First-principles data

We ran r2SCAN meta-GGA on GdTl3 (Pm-3m) and found that its maximum local magnetic moment is 7.23 μB, its magnetisation μ_0M is 0.00 T, its Fermi-level spin polarization magnitude is 0.0 % and its lowest energy among non-FM spin configurations, referenced to FM is -9 meV per magnetic atom. When Ba2C5N10Tb2 (Cmcm) is calculated with r²SCAN+rVV10, the average volume per atom is 18.6 Å³ per atom. When double perovskite Ba2ScNbO6 (Fm-3m) is calculated with r2SCAN meta-GGA, the effective electron mass m_n* in the direction of lowest mass is 0.74 m₀, the electron effective mass in the heaviest direction is 0.74 m₀, the electron density-of-states effective mass is 3.08 m₀, the energy separation to the next conduction band at the CBM is 0.00 eV, the minimum CB to CB+1 separation ΔE_min around the CBM is 0.00 eV and the smallest principal effective mass of holes is 2.08 m₀. When silver hydrosulfide (AgSH) (Fdd2) is calculated with r2SCAN meta-GGA, the formation energy from the elements is -0.15 eV atom⁻¹. We ran DFT (PBE) on B3HO5 (P2_1) and found that its average volume per atom is 7.2 Å³ per atom. We ran r2SCAN meta-GGA on TiMnCo3SnSb (R3m) and found that its formation energy from the elements is -0.26 eV atom⁻¹. We ran HSE06 hybrid DFT on AgCd2S4Tl (I-4) and found that its calculated E_g is 1.10 eV. We ran r2SCAN meta-GGA on magnesium tetrahydroaluminate (MgAl2H8) (Immm) and found that its average volume per atom is 9.4 Å³ per atom. When pyrite-type NiSe2 (Pa-3) (no spin) is calculated with r2SCAN meta-GGA, the average volume per atom is 17.3 Å³ per atom. Experimentally, NiSe2 (Pa-3) has a volume of 17.65 Å³/atom (diffraction). We ran HSE06 hybrid DFT on CoMnS2 (Pna2_1) and found that its calculated E_g (direct) is 2.33 eV. We ran vdW-DF-cx on Bi5Br7 (Cm) and found that its density ρ is 6.40 g cm⁻³. We ran r2SCAN meta-GGA on double perovskite lanthanum cobalt manganite (P2_1/c) and found that its average volume per atom is 11.7 Å³ per atom.